First-principles data

Crystal  Symmetry  System  experiment  Functional  Calculated band-gap energy [eV]
O-form P₂O₅  -  -  P2O5 (amorphous): optical gap = 8.6 eV (UV absorption edge)  DD-RSH-CAM  10.80
monoclinic Na₁₀Ni₇Al₁₂O₃₆  #12  -  -  r²SCAN  1.51
monoclinic Sr₂Lu₂O₅  #11  -  -  r²SCAN  3.03
hexagonal Ir₃InB₂  #189  -  -  HSE06  0.00
orthorhombic Ge₅Te₃  #63  -  -  r2SCAN+rVV10  0.00
monoclinic Cu₃Mg₃MnO₈  #12  -  -  HSE06  3.01
tetragonal SF₂  #136  -  -  HSE06  2.48
ZnScNb2N5  Cm  -  -  r²SCAN  1.20
monoclinic LaYSiS₅  #14  -  -  r2SCAN+rVV10  2.83
orthorhombic Al₂SiO₅  #58  -  band gap = 9.2 eV (andalusite, 300 K, normal-incidence specular reflectance)  HSE06  6.85
monoclinic TiRu₂O₆  #12  no spin  -  r²SCAN  0.00
HgGaTe2Cl  Cm  -  -  HSE06  1.83
triclinic Cs₄₀Na₁₀CrAg₉Bi₂₀  #2  -  -  r²SCAN  0.55
hexagonal VB₂  -  -  band gap = 0 eV (a metal, no gap)  r²SCAN  0.00
Y2ZrGeSe6  P2/c  -  -  HSE06+D3  0.93
ThVO4  I41/a  -  -  HSE06  2.53
monoclinic Cu₃VO₅  #11  -  -  r2SCAN+U  0.48
hexagonal HfNiAs₂  #194  -  -  r2SCAN+rVV10  0.00
orthorhombic Cs₂LiCl₃  #62  -  -  PBE0  7.05
monoclinic Sr₄Y₄Mn₂Fe₃Zr₃O₂₄  #14  -  -  HSE06  0.00
monoclinic CaCePaO₅F  #8  -  -  HSE06  3.70
monoclinic CoTiMoS₆  #6  -  -  r2SCAN+rVV10  0.00
trigonal Ge₃MoO₆  #163  -  -  r2SCAN+U  2.77
trigonal MgZnScAlS₅  #156  -  -  HSE06  1.21